| Compound | Space group | System | Method | Remark | Magnetization M [μB per atom] | experimental value |
|---|---|---|---|---|---|---|
| NiPSe3 | No. 12 | +2.4% biaxial strain in the (001) plane | HSE12s | not the ground state | 0.4 | - |
| VNbHfN3 | No. 149 | - | optB86b-vdW | - | 0.1 | - |
| BiGd2O2 | No. 139 | +0.5% uniaxial strain along [001] | DFT (r2SCAN) | - | 2.8 | - |
| Ni2Pt7 | No. 162 | +0.8% biaxial strain in the (11-20) plane | EV93 | - | 0.4 | - |
| CoFeVGe | No. 216 | on the lattice of VFeCoSi | DFT (LDA) | - | 0.5 | unstrained CoFeVGe (alloy, Im-3m): saturation moment per atom = 0.4481 μB (100 K, magnetization isotherm to 3 T) |
| PtCo2NiGe2 | Pmm2 | - | DFT (PBEsol) | - | 0.2 | - |
| Pd2CuV | No. 22 | - | DFT (PBEsol) | - | 0.3 | - |
| RhMn2B2 | No. 65 | +1.5% shear strain between [010] and [001] | HSE12s | - | 1.7 | - |
| Ir3EuB2 | No. 191 | - | DFT (PBEsol) | - | 1.1 | - |
| Fe2Co3Pd | P4mm | on the lattice of Fe2Co3Ni | DFT (r2SCAN) | - | 1.9 | - |
| D019 WCo3 | P63/mmc | +3% biaxial strain in the (10-10) plane | hybrid DFT (HSE06) | doubtful: the cell isn't fully relaxed | 1.3 | - |
| TiCuAl | Imma | - | hybrid DFT (HSE06) | - | 0.5 | - |
| MnHfGe | No. 189 | - | DFT (r2SCAN) | doubtful: two programs disagree under PBEsol | 0.9 | - |
| MnSi4 | No. 229 | - | DFT (LDA) | - | 0.2 | - |
| Rh2FeZr3 | No. 123 | - | vdW-DF2 | - | 0.1 | - |
| NiP2O6 | C2/m | on the lattice of NiV2O6 | LC-ωPBE | - | 0.2 | - |